DFT results

Q: What does GGA-PBEsol give for Sc2Si3 (space group No. 71)?
A: The formation energy is -0.75 eV per atom.

Task: estimate the r²SCAN+SOC result for Al5SeS4 (space group Immm).
Answer: formation energy -0.53 eV per atom

Q: What does MACE-MPA-0 (machine-learned potential) give for BaGe2 (barium digermanide) (space group No. 139)?
A: The formation energy is -0.29 eV per atom.

Q: What does RPA@r²SCAN give for RePtS2Se2 (space group Pm) (remark: doubtful: it includes the strain energy of another functional's geometry)?
A: The formation energy is -0.24 eV per atom.

Q: What does GGA-PBEsol give for Pb3Zn4Te7 (space group Cm)?
A: The formation energy is -0.24 eV per atom.

Task: estimate the GGA-PBEsol result for Li3Ga (space group No. 225).
Answer: formation energy -0.21 eV per atom

Q: What does r²SCAN give for HfMn2Ni9 (space group No. 123)?
A: The formation energy is -0.27 eV per atom.

As measured, LaFeO3 (Pnma) has a formation enthalpy of -1374 kJ/mol, or -2.848 eV/atom (298 K).
Q: What does LDA give for LaFeO3 (space group R-3c) (remark: doubtful: it includes the strain energy of another functional's geometry)?
A: The formation energy is -2.80 eV per atom.

Q: What does PET-OMat-S (machine-learned potential) give for Nb2Fe7 (space group No. 69)?
A: The formation energy is -0.07 eV per atom.

Q: What does LDA give for TaMo2S4 (space group C2/m) (remark: doubtful: it includes the strain energy of another functional's geometry)?
A: The formation energy is -0.96 eV per atom.

Task: estimate the HSE result for HfZrCoSi2 (space group No. 119) (remark: doubtful: it includes the strain energy of another functional's geometry).
Answer: formation energy -0.51 eV per atom

Task: estimate the GGA-PBEsol result for Ge4SSeTe2 (space group No. 160) (ordered, space group R3m, 10% unlike pairs).
Answer: formation energy -0.16 eV per atom

Task: estimate the GGA-PBEsol result for LaY2Co4Ga2 (space group No. 12).
Answer: formation energy -0.38 eV per atom

Q: What does r²SCAN+rVV10 give for In3AlAs2Sb2 (space group P-4m2) (remark: doubtful: it includes the strain energy of another functional's geometry)?
A: The formation energy is -0.29 eV per atom.

Measurements on YGa2 (P6/mmm) find a formation enthalpy of -204 kJ/mol (give or take 0.024, by direct synthesis calorimetry).
Task: estimate the LDA result for YGa2 (space group No. 141).
Answer: formation energy -0.75 eV per atom

Task: estimate the GGA-PBEsol result for Gd3SnO (space group No. 221).
Answer: formation energy -1.60 eV per atom

Q: What does GGA-PBEsol give for Fe2Rh3Pt2Ni (space group Amm2)?
A: The formation energy is -0.03 eV per atom.

Q: What does LDA give for RbNa2Bi (space group No. 59) (remark: doubtful: it includes the strain energy of another functional's geometry)?
A: The formation energy is -0.41 eV per atom.

Q: What does GGA-PBEsol give for Hf2Mg2C (space group No. 166)?
A: The formation energy is -0.37 eV per atom.

Task: estimate the RPA@PBEsol result for MnZnB (space group Cmmm) (remark: doubtful: it includes the strain energy of another functional's geometry).
Answer: formation energy -0.15 eV per atom

Q: What does r²SCAN give for Cd4SSe3 (space group No. 65)?
A: The formation energy is -0.65 eV per atom.

Q: What does r²SCAN give for KLiTlAs (space group No. 160)?
A: The formation energy is -0.53 eV per atom.

Task: estimate the r²SCAN+D3(BJ) result for Na2Bi2O2SSe (space group No. 99).
Answer: formation energy -1.11 eV per atom

Q: What does LDA give for ZrFeRhGa (space group No. 216) (remark: doubtful: it includes the strain energy of another functional's geometry)?
A: The formation energy is -0.60 eV per atom.

Task: estimate the MACE-MPA-0 (machine-learned potential) result for PdAu3In6 (space group P3m1).
Answer: formation energy -0.27 eV per atom

Q: What does HSE give for Re3Se2Te4 (space group No. 187) (remark: doubtful: it includes the strain energy of another functional's geometry)?
A: The formation energy is 0.06 eV per atom.

Task: estimate the r²SCAN result for CaPdSn2 (space group No. 63).
Answer: formation energy -0.65 eV per atom

Task: estimate the OFR2 result for Cs4PtO4 (space group C2/m) (remark: doubtful: it includes the strain energy of another functional's geometry).
Answer: formation energy -1.15 eV per atom

Task: estimate the BLYP result for Ti2Cu3Al (space group No. 65) (remark: doubtful: it includes the strain energy of another functional's geometry).
Answer: formation energy -0.13 eV per atom

Q: What does r²SCAN give for LaAu (space group No. 62)?
A: The formation energy is -0.92 eV per atom.

Q: What does BLYP give for Sn3Pb3Se5Te (space group No. 99) (remark: doubtful: it includes the strain energy of another functional's geometry)?
A: The formation energy is -0.51 eV per atom.

Q: What does LDA give for Nb2Mo2Cr6CoNi (space group P2/m) (remark: doubtful: it includes the strain energy of another functional's geometry)?
A: The formation energy is -0.01 eV per atom.